First-principles data

[PET-MAD-S 1.6 (machine-learned potential)] YZn2Ge2 (space group Cmcm, orthorhombic): volume = 18.4 Å³/atom
[r²SCAN] WInO4 (space group C2/m, monoclinic): volume = 12.0 Å³/atom
[PET-OMat-S (machine-learned potential)] YCu2As2 (space group P-3m1, trigonal): volume = 18.8 Å³/atom
[LDA] ZnIn2S4 (space group P-42m): volume = 22.4 Å³/atom [observed: ZnIn2S4 (R3m): volume 22.65 Å³/atom (diffraction)]
[PBEsol] In2AlSb3 (space group Cmc2_1, orthorhombic): volume = 25.6 Å³/atom
[r²SCAN] Ni9Hf4Ti5 (space group P31m, trigonal): volume = 14.5 Å³/atom
[r²SCAN] CoNi2Al4 (space group C2/m, monoclinic): volume = 12.8 Å³/atom
[optB88-vdW] HfSe4 (space group P4/mcc, tetragonal): volume = 25.2 Å³/atom
[r²SCAN] TiCoAl5 (space group P4/mmm, tetragonal): volume = 15.0 Å³/atom
[PBEsol] Cd4Al3GaAs4S4 (space group R3m, rhombohedral): volume = 23.5 Å³/atom
[MACE-MPA-0 (machine-learned potential)] Ti6WCo5 (space group Immm, orthorhombic): volume = 13.7 Å³/atom
[PET-OMAD-S (machine-learned potential)] Cs2BaCd2S4 (space group C2/m, monoclinic): volume = 31.0 Å³/atom
[PBEsol] HgP2 (space group Cm, monoclinic) (remark: doubtful: it relaxed to a cell whose proportions differ from the given one's by over 8%): volume = 21.8 Å³/atom
[PBEsol] RuRhTe4 (space group P2_1/c, monoclinic): volume = 21.8 Å³/atom
[r²SCAN] Fe9Mo3Co2 (space group Amm2, orthorhombic) (remark: doubtful): volume = 12.4 Å³/atom
[PBEsol] Pd3AuSn6 (space group R-3m, rhombohedral): volume = 21.8 Å³/atom